Task: estimate the r2SCAN result for Co3S4 (Fd-3m).
Answer: magnetization M 0.0 μB per atom

Task: estimate the r2SCAN+rVV10, against HSE06's band edges result for interstitial H in B4AsP3 (P3m1).
Answer: donor ionization energy 1.05 eV, acceptor ionisation energy (EA − EV) 0.44 eV, depth of the defect's deepest level from the nearer band edge 0.44 eV and ΔE_form(H_i, q = +1) at the VBM 2.79 eV

Task: estimate the r2SCAN result for cubic pyrochlore Sc2Ge2O7.
Answer: density ρ 5.20 g/cc, energy above the convex hull of competing phases -8 meV per atom and atomization energy per atom 6.02 eV per atom

Task: estimate the r2SCAN result for HfMgCu2O4 (Pnnm).
Answer: shear modulus 49 GPa and elastic modulus (E) 130 GPa

Task: estimate the r2SCAN result for SnSc15YSi15O56 (R-3c).
Answer: density ρ 4.43 g/cc, energy above the convex hull of competing phases 84 meV per atom and atomization energy per atom 6.69 eV per atom

Task: estimate the r2SCAN+U result for the neutral point defect V_{Ni} in Ni2MgO3 (Immm).
Answer: ΔM_tot per vacancy 0.00 μ_B

Q: What does r2SCAN give for Ra2GeO4 (Pbam)?
A: The shear modulus is 28 GPa and the elastic modulus (E) is 74 GPa.

Task: estimate the r2SCAN+rVV10 result for Zn5Si28P4 (P2/m).
Answer: formation energy 0.0 eV per atom

Task: estimate the r2SCAN+rVV10 result for Rb3S2H3Se (P21/m).
Answer: formation energy -0.9 eV per atom

Task: estimate the r2SCAN result for ordered ZrGe0.125Si0.875 (Cm).
Answer: min. plasma freq. over all directions 2.70 eV, free-carrier plasma frequency along the direction where it is highest 2.76 eV, plasma frequency for light polarized along a 2.74 eV, plasma frequency along the b axis 2.74 eV, unscreened plasma frequency along c 2.72 eV and root-mean-square Fermi speed ⟨v_F²⟩^(1/2) 4.89 10⁵ m/s

Q: What does HSE06 give for Al6RbSi2F27 (C2)?
A: The calculated energy gap is 9.4 eV.

Q: What does r2SCAN give for the (010) facet of CrCa2N3 (C2/c) (remark: on (010), nearest to Ca and N)?
A: The energy barrier for NH3 dissociation from the molecularly adsorbed state (r²SCAN) is 0.14 eV, the TS energy for NH3 bond scission calculated with the r2SCAN meta-GGA is -0.68 eV and the DFT-r2SCAN energy of side-by-side NH3 dissociation products is -1.79 eV.

Q: What does r2SCAN+rVV10 give for the point defect Cu_{i} in HfLi2Te3 (C2/m)?
A: The ΔV_rel(Cu_i) is -2.6 Å³ and the change in the cell's net magnetic moment due to a single copper interstitial is 0.00 μ_B.

Task: estimate the r2SCAN result for Cd7Zn2(OH)Se2S6Cl (P21/m).
Answer: optical dielectric constant calculated with r2SCAN 5.24

Task: estimate the HSE06 result for Bi12PdTa3O27F (P1).
Answer: formation energy -1.5 eV per atom

Q: What does r2SCAN+U give for the (001) facet of Fe2LiKSi4O12 (C2/m)?
A: The E_surf is 0.2 J/m^2.

Q: What does HSE06 give for TlGaCl6 (P21212)?
A: The calculated energy gap is 2.1 eV.

Q: What does r2SCAN give for AlB2 (P6/mmm)?
A: The density ρ is 3.18 g/cc, the energy above the convex hull of competing phases is 18 meV per atom, the atomization energy per atom is 5.37 eV per atom and the total DOS at the Fermi energy is 0.12 per eV per atom.
When it is measured, the density is 3.19 g/cm³ (298 K).

Q: What does r2SCAN+rVV10 give for Mg4CuO5 (I4/m) (face: (0 0 1))?
A: The surface energy weighted by Wulff facet area fractions is 1.06 J/m^2, the percentage of total facet area from the dominant form in the equilibrium morphology is 70 %, the Wulff shape flatness is 1, the elongation of the equilibrium crystal shape is 1.19, the sphericity of the equilibrium crystal shape is 0.80 and the energy of formation of a 5 nm nanocrystal is -2.446 eV per atom.

Q: What does the study of a defect in DD-RSH-CAM (with r2SCAN+rVV10's lattice and size correction) give for interstitial H in AsON (Pmn21)?
A: The DD-RSH-CAM defect formation energy of the +1 hydrogen interstitial at the valence band edge (relative to gaseous H2) is -2.05 eV.

Task: estimate the HSE06 result for AlSiCN (Pmn21).
Answer: calculated min. direct gap 4.78 eV

Task: estimate the r2SCANh result for PbCd15Ge8Si8P32 (P1).
Answer: calculated band gap with SOC 1.08 eV, density ρ 4.37 g/cc and energy above the convex hull of competing phases 38 meV per atom

Task: estimate the r2SCAN+rVV10 result for Ga4BaSe7 (Pc).
Answer: shear modulus 17 GPa and elastic modulus (E) 45 GPa
In the lab, Ga4BaSe7 (Pc) shows a Young's modulus of 57.6 GPa (single crystal, 289.85 K, nanoindentation).

Task: estimate the G0W0@r2SCAN result for Na3LaO6 (P1) (gap: G0W0).
Answer: calculated smallest direct gap from G₀W₀, neglecting the electron–hole interaction 6.45 eV